ErOCl (R-3m): calculated and measured properties

Formation energy
- expt.: -1003 kJ/mol, or -3.464 eV/atom (formation enthalpy, powder, 298 K, oxide melt drop solution calorimetry)
- calculated, r2SCAN+rVV10: -3.569 eV/atom